Simulation summary

At the HSEsol level, half-Heusler LiCdP (F4̄3m, no. 216) shows a formation energy of -0.54 eV per atom.
At the HSE06 level, cubic perovskite CsPbCl₃ shows an isotropic shear modulus of 9.86 GPa, an isotropic Young's modulus of 25.9 GPa, an isotropic Poisson's ratio of 0.311, an elastic constant C11 of 51.8 GPa, an elastic constant C12 of 8.3 GPa and an elastic constant C13 of 8.3 GPa. In the lab, CsPbCl3 (Pm-3m) shows a shear modulus of 5.67 GPa (cubic perovskite, single crystal, 323 K, isotropic Hill average from single-crystal elastic constants, ultrasonic pulse) and a Poisson's ratio of 0.373 (cubic perovskite, single crystal, 323 K, isotropic Hill average from single-crystal elastic constants, ultrasonic pulse).
At the vdW-DF3-opt2 level, rock-salt YSb shows a volume of 29.2 Å³ per atom. Experiment gives it a volume of 29.28 Å³/atom (diffraction).
According to LDA, CrB-type PrNi has a formation energy of -0.26 eV per atom. When PrNi (Cmcm) is measured, the formation enthalpy is -56.2 kJ/mol (298 K, high temperature calorimetry).
According to rVV10, Ta4AlC3 (P63/mmc) (remark: without LO-TO splitting) has a highest zone-center phonon frequency of 651 cm⁻¹. Measurements on it find a highest zone-centre phonon of 685 cm⁻¹ (α, highest Raman-active mode, E1g, Raman spectroscopy).
According to vdW-DF-cx, Zr₂InC MAX phase (P6₃/mmc, no. 194) has an elastic constant C33 of 229 GPa, an elastic constant C44 of 78.9 GPa and an elastic constant C66 of 98.2 GPa.
According to LDA, CsCl-type CsBr (Pm3̄m, no. 221) has a lattice constant a of 4.140 Å. When CsBr (Pm-3m) is measured, a = 4.29 Å (CsCl type).
According to r²SCAN, CaWO4 (I41/a) (remark: the highest polar mode's) has a TO phonon at Γ of 793 cm⁻¹.
According to HSE06+D3, H-phase Ti₂AlC has an elastic constant C33 of 340 GPa, an elastic constant C44 of 143 GPa and an elastic constant C66 of 149 GPa.
At the MACE-MPA-0 (a learned potential that was trained on PBE), at its own relaxed structure and not DFT's level, o-SiP shows a formation energy of -0.17 eV per atom. In the lab, it shows a formation enthalpy of -61.9 kJ/mol, or -0.321 eV/atom (298 K).
At the vdW-DF-cx level, monoclinic ZnWO₄ shows a bulk modulus of 155 GPa. In experiments on it, the bulk modulus is 153 GPa (ultrasonic velocities).
According to r²SCAN, M'-YTaO₄ has a cohesive energy of 7.47 eV per atom.
At the AM05 level, Na₂SO₃ (P3̄, no. 147) shows a lattice constant a of 5.509 Å and a lattice constant c of 6.217 Å. When it is measured, a = 5.451, c = 6.152 Å (hexagonal).
At the HSE06+D3 level, tetragonal TlInSe₂ shows a formation energy of -0.62 eV per atom.
According to HISS, BiPS4 (Ibca) (on the r2SCAN+rVV10 structure) has a theoretical band gap of 2.63 eV.
At the PBEsol level, Cs₂MgSn₃Se₈ (P2₁2₁2₁, no. 19) shows a volume of 32.9 Å³ per atom. In experiments on Cs2MgSn3Se8 (P212121), the volume is 33.29 Å³/atom (293 K, diffraction).
At the PBEsol with ACBN0's U's level, B-type Sm₂O₃ (on the r2SCAN structure) (remark: 4f levels left out) shows a theoretical band gap of 5.73 eV. As measured, Sm2O3 (B-form, C2/m) has an optical gap of 5.04 eV (film, 298 K, UV absorption edge).
According to r2SCAN+rVV10, BaFe2Se3 (Pnma) has a formation energy of -1.09 eV per atom.
According to r2SCAN0, CrF₂ (P2₁/c, no. 14) has a spin moment of Cr of 3.15 μB. When CrF2 (P21/c) is measured, the ordered moment is 3.96 μB (distorted rutile, for Cr).
According to optB88-vdW, Ni₂MnGa (Fm3̄m, no. 225) has a lattice constant a of 5.796 Å. Experimentally, Ni2MnGa (Fm-3m) has a = 5.82 Å (L2_1 austenite).
At the DD-r2SCANH with spin-orbit coupling level, InPS4 (I-4) (on the r2SCAN structure) shows a theoretical least direct gap of 4.22 eV. Experimentally, InPS4 (I-4) has a band gap of 3.44 eV.
At the RPBE level, Ba₅In₄Te₄S₇ (Imm2, no. 44) shows a volume of 34.6 Å³ per atom. As measured, it has a volume of 31.43 Å³/atom (293 K, diffraction).
At the AM05 level, B3 AlAs shows a formation energy of -0.41 eV per atom. In experiments on it, the formation enthalpy is -116.3 kJ/mol (cubic, 298 K).
At the revPBE+D3 level, B2 MgAg shows a volume of 17.0 Å³ per atom. As measured, it has a volume of 16.85 Å³/atom (diffraction).
At the r2SCAN+D4 level, defect chalcopyrite HgIn₂Te₄ shows a lattice constant a of 6.311 Å and a lattice constant c of 12.497 Å. When it is measured, a = 6.186, c = 12.37 Å (defect chalcopyrite (uncertain), 298 K).
According to revPBE+D3, 2H-WSe₂ (P6₃/mmc, no. 194) has a lattice constant a of 3.257 Å and a lattice constant c of 12.452 Å. Experimentally, WSe2 (P63/mmc) has a = 3.282, c = 12.96 Å (2H hexagonal, quoted from earlier work).
At the revPBE level, eulytine (Bi₄Si₃O₁₂) shows a formation energy of -1.86 eV per atom.
According to LDA, 1T-CrTe₂ has a formation energy of -0.08 eV per atom.
According to r2SCAN+D4, Heusler Ni₂NbAl has a net magnetic moment of 0.00 μB per atom.
According to LDA, Li₂B₄O₇ (I4₁cd, no. 110) has a bulk modulus of 41 GPa.
According to r2SCAN+D3, tetragonal Na3PS4 (P-421c) (remark: the highest of several in any direction) has a LO phonon at Γ of 566 cm⁻¹.
According to revPBE, cryolite (Na₃AlF₆) has an electronic permittivity of 1.84.